Computed values

magnesium zinc selenide Mg3ZnSe4 (space group No. 121); G0W0@r2SCAN; calculated difference between the direct and fundamental G0W0 band gaps without excitonic effects 0.00 eV
Y3Co2B2N3 (space group No. 139); r2SCAN; G 122 GPa; Young's modulus 303 GPa
scandium gold oxide Sc3AuO (space group No. 74), (121) slab; r2SCAN+rVV10; vacuum work function 2.8 eV
magnesium nickel oxide MgNi4O8 (space group No. 166); r2SCAN+U; ΔE_f -1.2 eV atom⁻¹
rubidium thallium oxide RbTl3O5 (space group No. 62); r2SCANh; calculated E_g 1.1 eV
normal spinel magnesium aluminum oxide; r2SCAN; mean sound velocity (Debye average) 5.99 km/s; fastest elastic wave speed in any crystal direction 10.65 km/s; min. single-crystal sound speed (all directions) 4.16 km/s; polycrystalline acoustic impedance 35.0 MRayl; Cahill–Watson–Pohl κ_L,min at T = 300 K 1.66 W/m·K
bismuth tin telluride Bi2SnTe4 (space group No. 166), temperature: 600, bands: hse06; Boltzmann transport at a constant relaxation time (r2SCAN's bands fitted to HSE06's, with spin-orbit coupling); undoped Seebeck coefficient at 600 K 107 μV K⁻¹
wurtzite cadmium selenide; r2SCAN; G 15 GPa; Young's modulus 41 GPa [experimental value: shear modulus 15.29 GPa (polycrystal, 295 K, from pulse-echo speeds of sound), Young's modulus 42.17 GPa (polycrystal, 295 K, from pulse-echo speeds of sound)]
yttrium molybdenum nitride YMoN2 (space group No. 12); r2SCAN; bulk modulus K 240 GPa
CaCd2BeO4 (space group I-42m); r2SCAN; total magnetic moment per atom 0.0 μ_B/atom
PdSO4 (space group C2/c); r2SCAN+rVV10; G 21 GPa; Young's modulus 52 GPa
magnesium metavanadate (space group No. 15); r2SCAN+U; calculated direct band gap 3.32 eV